Computed values

Crystal & Space group & Case & lab value & Method & Remark & Result \\
\hline
Mg$_{3}$Cd$_{4}$HgTe$_{8}$ & No. 6 & - & - & PW91 & - & hole mass (harmonic mean over directions) 0.236 m_e \\
Nb$_{3}$WO$_{8}$ & No. 71 & P = 20 GPa & - & DFT (PBEsol) & - & lattice constant a 5.515 Å; lattice constant b 6.835 Å; lattice constant c 6.852 Å; density 7.593 g/cm³; mean distance to the nearest neighbour 1.949 Å \\
Co$_{2}$Al$_{13}$Pb & No. 38 & - & - & DFT (PBE) & - & density 4.243 g/cm³; mean distance to the nearest neighbour 2.627 Å; lattice constant a 9.614 Å; lattice constant b 5.713 Å; lattice constant c 9.631 Å; mean distance from the Pb site to its 12 nearest neighbours 2.994 Å \\
B$_{2}$CS & No. 160 & -2.4% (11$\bar{2}$0) biaxial strain & - & DFT (PBEsol) & - & energy relative to the unstrained cell 13.98 meV/atom; mean in-plane stress, positive in tension -10.94 GPa \\
ZrN (zirconium mononitride) & No. 225 & constrained to the NbN lattice & - & DFT (PBE) & without LO-TO splitting & highest zone-center phonon 592 cm-1 \\
CoCu$_{2}$ & No. 139 & +1% (110) biaxial strain & - & MACE-MPA-0 (machine-learned potential) & - & volume 11.7 Å³/atom \\
half-Heusler LiMgBi & No. 216 & - & band gap = 0.4 eV (antifluorite type) & r2SCAN meta-GGA & - & calculated smallest direct gap 1.121 eV \\
IrCuAl & No. 156 & constrained to the CoCuAl lattice & - & r2SCAN meta-GGA & - & calculated band gap 0.00 eV \\
BN & F-43m & -3% uniaxial strain along [111] & - & GFN1-xTB (tight binding) & - & energy relative to the unstrained cell 16.55 meV/atom; uniaxial stress, positive in tension -30.58 GPa \\
Pt$_{3}$CuAl$_{4}$ & No. 146 & - & - & EAM (force field) & - & volume 14.9 Å³/atom \\
WMoSe4 & - & sheet, +2% biaxial strain in its plane & - & PET-MAD-S 1.6 (machine-learned potential) & without LO-TO splitting & highest zone-center phonon 333 cm-1 \\
Sc$_{2}$Ge$_{2}$S$_{5}$ & No. 164 & - & - & r²SCAN+rVV10 & - & hole mass (harmonic mean over directions) 0.404 m_e \\
Cu$_{4}$OS & No. 215 & uniaxial ε_[111] = +2%, ε$_{⊥}$ = 0 & - & DFT (PBE) & - & energy relative to the unstrained cell 0.608 meV/atom \\
SnGe13 & Cm & -3% biaxial strain in the (010) plane & - & DFT-LDA & - & energy relative to the unstrained cell 21.67 meV/atom; mean in-plane stress, positive in tension -5.125 GPa \\
Hg$_{5}$SeTe$_{4}$ & No. 8 & +1% (001) biaxial strain & - & RPBE & - & energy relative to the unstrained cell 1.041 meV/atom; mean in-plane stress, positive in tension 0.447 GPa \\
KAgIn$_{2}$Se$_{4}$ & No. 82 & - & - & DFT-LDA & doubtful: it includes the strain energy of another functional's geometry & formation energy -0.51 eV/atom \\
rhombohedral boron subnitride B$_{13}$N$_{2}$ & - & P = 8 GPa & - & DFT-LDA & - & calculated band gap 0.00 eV \\
4H-zinc(II) sulfide & - & -2.25% (0001) biaxial strain & unstrained ZnS (4-layer polytype, P63mc): volume = 19.81 Å³/atom (diffraction) & Stillinger-Weber (force field) & - & volume 19.4 Å³/atom \\
MnGeN$_{2}$ (manganese germanium nitride) & No. 156 & -2% (0001) biaxial strain & - & DFT (PBEsol) & not the ground state & magnetic moment 0.53 μB/atom \\
ScTaCl$_{8}$ & No. 3 & - & - & PBE+D3(BJ) & doubtful & hole mass (harmonic mean over directions) 2.136 m_e \\
α-magnesium dichloride & No. 166 & P = 4 GPa & - & PBE+D3(BJ) & - & change in volume -11.53 % \\
delta-niobium mononitride & - & - & bulk modulus = 319 GPa (on a polycrystal) & DFT (PBEsol) & - & bulk modulus 335 GPa \\
ZrSiO4 & Cmmm & - & ZrSiO4 (body-centred tetragonal, I41/amd): band gap = 6.5 eV (approximate experimental value) & HSE06 hybrid DFT & - & calculated band gap 2.81 eV \\
BiGa$_{2}$AlN$_{4}$ & No. 6 & - & - & DFT (PBE) & - & lowest optical phonon at the zone centre (negative if imaginary) 82.67 cm⁻¹ \\